First-principles data

epsilon-FeSi (P213), at 8 GPa by PET-OMAD-S (machine-learned potential) => cell volume per atom 10.3 Å³ per atom
ordered Mg0.5Cd0.5SnO3 (R3), under biaxial strain of +2% in the (0001) plane by SevenNet-l3i5 (machine-learned potential) => cell volume per atom 12.9 Å³ per atom
Al3Mn6TaAs3 (P-6m2), under biaxial strain of -3.6% in the (0001) plane by PBEsol => calculated energy gap 0.00 eV
LaNi3Pb2 (P6/mmm) by PET-OMat-S (machine-learned potential) => cell volume per atom 20.0 Å³ per atom
red mercuric iodide, under biaxial strain of +1.2% in the (001) plane by PBE+D3(BJ) => lowest ω_opt(Γ) (< 0 if imaginary) 14.87 1/cm
ZnHfO3 (Cm) by SevenNet-l3i5 (machine-learned potential) => bulk modulus B0 91 GPa
LiAuO (I4/mmm) by revPBE+D3(BJ)+U => hole effective mass (harmonic mean over directions) 1.827 m_e
Al4Ni12C (P4/mmm) by PBE => formation energy per atom -0.37 eV/atom
PbGa4Si (R3m) by MACE-MPA-0 (machine-learned potential) => formation energy per atom 0.13 eV/atom
MoSSe, ultrathin sheet by PBEsol (remark: doubtful) => electron affinity 3.79 eV
L12 Ni3Mn (Pm-3m), +1% biaxial strain in the (111) plane by WC => near-Fermi-level density of states (DOS, window half-width ≈ 0.2 eV) 1.038 states/eV per atom, spin polarisation of the electronic states near the Fermi level 6.48 %, maximum site-projected spin moment 3.040 μ_B; vs measured: unstrained Ni3Mn (Pm-3m): ordered moment = 3.5 μB (for Mn, neutron diffraction)
Bi2Se (P-3m1), under biaxial strain of +3% in the (10-10) plane by PBE => cell volume per atom 32.9 Å³ per atom